We ran DFT (r2SCAN) on tetragonal ZnPd<sub>3</sub>In<sub>2</sub> (space group P4/mmm, no. 123) (on the lattice of Mg2Pd3Zn) and found that its mean distance to the nearest neighbour is 2.676 Å and its mean distance from the In site to its 14 nearest neighbours is 2.924 Å.
Experiment gives unstrained SrO (Fm-3m) a volume of 17.18 Å³/atom (diffraction). When rock-salt SrO (space group Fm-3m) (+0.5% uniaxial strain along [110]) is calculated with DFT (r2SCAN), the volume is 17 Å³/atom.
We ran WC on hexagonal NiHf<sub>6</sub>Sb<sub>2</sub> (space group P-62m, no. 189) and found that its density of states within about 0.2 eV of the Fermi level is 0.617 states/eV per atom.
We ran r2SCAN+D3(BJ) on triclinic NbS<sub>2</sub>F<sub>2</sub> (space group P-1, no. 2) (at 1 GPa) and found that its longest distance from Nb to its first shell of neighbours is 2.140 Å and its change in volume is -2.909 %.
We ran DFT-PBEsol on orthorhombic RuNb<sub>3</sub> (space group Immm, no. 71) and found that its volume is 16 Å³/atom.
When monoclinic GaCu<sub>2</sub>Mg (space group C2/m, no. 12) is calculated with DFT-PBEsol, the lattice constant a is 5.718 Å, the lattice constant b is 5.747 Å, the lattice constant c is 3.363 Å, the density is 6.647 g/cm³, the mean distance to the nearest neighbour is 2.628 Å and the mean distance from Ga to its 12 nearest neighbours is 2.711 Å.
We ran MACE-MPA-0 (machine-learned potential) on monoclinic Al<sub>7</sub>Ag (space group P2/m, no. 10) and found that its bulk modulus is 82 GPa.
When MgAgAs-type PtTiGe (-1.6% biaxial strain in the (001) plane) is calculated with GW (G₀W₀@PBE), the calculated smallest direct gap is 2.183 eV.
We ran DFT-PBEsol on In7As2Sb5 (space group R3m) (-0.75% uniaxial strain along [11-20]) and found that its lowest optical phonon at the zone centre (negative if imaginary) is 19.97 cm⁻¹.
We ran DFT (r2SCAN) on Ca4Au2AsP (space group P2/m) (remark: doubtful: the gap is so narrow that the bands may be inverted) and found that its mean electron effective mass is 0.23 m_e.
When rhombohedral Ga<sub>4</sub>ZnAs<sub>4</sub>S (space group R3m, no. 160) is calculated with r2SCAN+rVV10, the volume is 22 Å³/atom.
We ran DFT-PBEsol on Ca4Bi2O (space group I4/mmm) (remark: doubtful) and found that its mean electronic relative permittivity is 10.59 and its long-wavelength refractive index (mean over directions) is 3.255.